Calculated properties

SnGe2SiSe8 (P-4) by DFT (r2SCAN) → mean atomic volume 28.9 Å^3/atom
Sn7Ge4Si (P3m1, No. 156), +1.6% biaxial strain in the (0001) plane by DFT (r2SCAN) → mean atomic volume 30.4 Å^3/atom
SnGe3S2Se2 (R3m, No. 160), at 3 GPa by SG4 → mean atomic volume 20.2 Å^3/atom
CdZnTe2 (P3m1, No. 156) by MACE-MPA-0 (machine-learned potential) → mean atomic volume 33.2 Å^3/atom
Ti2FeH2 (I4/mmm) by HISS → mean atomic volume 9.2 Å^3/atom
Sc2CH2 (P-3m1) by rVV10 → mean atomic volume 10.9 Å^3/atom
NiCu2 (P-3m1, No. 164), +0.75% uniaxial strain along [11-20] by OFR2 → mean atomic volume 11.0 Å^3/atom
Ag2GeS2Te (Imm2, No. 44) by MACE-MPA-0 (machine-learned potential) → mean atomic volume 26.1 Å^3/atom
Pb3HgS4 (P4/mmm, No. 123) by hybrid DFT (HSE06) → mean atomic volume 25.4 Å^3/atom
Sn2Ge5Si (P3m1, No. 156), -1.5% uniaxial strain along [0001] by PET-OMat-S (machine-learned potential) → mean atomic volume 26.3 Å^3/atom
SrMg2Bi2 (Fmmm, No. 69) by PET-OMAD-S (machine-learned potential) → mean atomic volume 30.2 Å^3/atom
Sr2IrGe (Amm2, No. 38) by DFT-PBEsol → mean atomic volume 27.2 Å^3/atom
V2CrMo2 (I4mm, No. 107) by DFT-PBEsol → mean atomic volume 13.5 Å^3/atom
NbWSeTe3 (P3m1, No. 156) by r2SCAN+rVV10 → mean atomic volume 25.3 Å^3/atom
GaAl3 (C2/m, No. 12) by vdW-DF → mean atomic volume 18.0 Å^3/atom
La4NiAl3 (Pmm2, No. 25) by DFT-PBEsol → mean atomic volume 26.4 Å^3/atom
CsCdClBr2 (P21/m) by DFT (r2SCAN) → mean atomic volume 35.0 Å^3/atom
Zr2Pt2Se7Te (P3m1, No. 156) by r2SCAN+rVV10 → mean atomic volume 24.1 Å^3/atom
MnIrCu2 (I4/mmm, No. 139) by DFT-PBEsol → mean atomic volume 12.4 Å^3/atom
AuCuIn2Se4 (I-4, No. 82) by PET-OMAD-S (machine-learned potential) → mean atomic volume 25.6 Å^3/atom
Cs2KRhF6 (Fm-3m, No. 225) by DFT-PBEsol → mean atomic volume 18.3 Å^3/atom
ScInSe3 (P2_1/m, No. 11) by DFT-PBEsol → mean atomic volume 26.7 Å^3/atom
Co2MnFe (P4/mmm, No. 123) by DFT (r2SCAN) → mean atomic volume 11.5 Å^3/atom
In4BiSb3 (I4mm, No. 107), at 2 GPa by vdW-DF-cx → mean atomic volume 26.9 Å^3/atom
Pt4AgTiCu4 (Pmmm) by optB88-vdW → mean atomic volume 14.6 Å^3/atom
Zn5Cu4 (I4/mmm, No. 139), at 4 GPa by DFT-PBEsol → mean atomic volume 12.1 Å^3/atom
NaCd2GaSe3S (Cm, No. 8) by DFT (r2SCAN) → mean atomic volume 26.8 Å^3/atom
Ti2Bi5O12 (C2/m, No. 12) by BEEF-vdW → mean atomic volume 14.7 Å^3/atom
Ag3Ga (Pm-3m, No. 221) by optB88-vdW → mean atomic volume 17.5 Å^3/atom
HfFeIrIn (F-43m, No. 216), +2.4% biaxial strain in the (110) plane by DFT (r2SCAN) → mean atomic volume 16.4 Å^3/atom
MgZrN2 (R-3m, No. 166), -1% biaxial strain in the (0001) plane by DFT-PBEsol → mean atomic volume 11.1 Å^3/atom
KLaS2 (R-3m, No. 166), +3% uniaxial strain along [1-100] by DFT (r2SCAN) → mean atomic volume 29.6 Å^3/atom; vs measured: unstrained KLaS2 (R-3m): volume 28.79 Å³/atom (300 K, diffraction)